Simulation summary

Q: What does revTPSS give for tetragonal CdPb3S2Te2 in P4/mmm (remark: doubtful)?
A: The density of states within about 0.2 eV of the Fermi energy is 0.100 states/eV per atom.

Task: estimate the MACE-MPA-0 (machine-learned potential) result for 2H delafossite copper indium oxide.
Answer: mean atomic volume 14 Å3/atom
Experimentally, CuInO2 (R-3m) has a volume of 13.60 Å³/atom (diffraction).

Q: What does GW (G₀W₀@PBE) give for trigonal In2SeS in P-3m1?
A: The calculated minimum direct band gap is 1.217 eV.

Q: What does GGA-PBE give for EuNi2Ge2 in I4/mmm?
A: The largest local spin magnetic moment μ_spin is 6.451 Bohr magnetons.

Q: What does GGA-PBE give for FePdSb6 in C2/m?
A: The mean atomic volume is 25 Å3/atom.

Q: What does r²SCAN give for trigonal Sn2GeTe3 in P-3m1 ((11-20)-plane biaxial strain: +1%) (remark: doubtful)?
A: The E_strained − E_unstrained is 1.919 meV/atom.

Task: estimate the GGA-PBE result for orthorhombic La4N2S3 in Pnnm.
Answer: electron effective mass 0.94 m_e

Task: estimate the LAK result for orthorhombic ZnMg3O4 in Cmmm (-2.4% strain applied along the [010] axis).
Answer: electron effective mass 0.33 m_e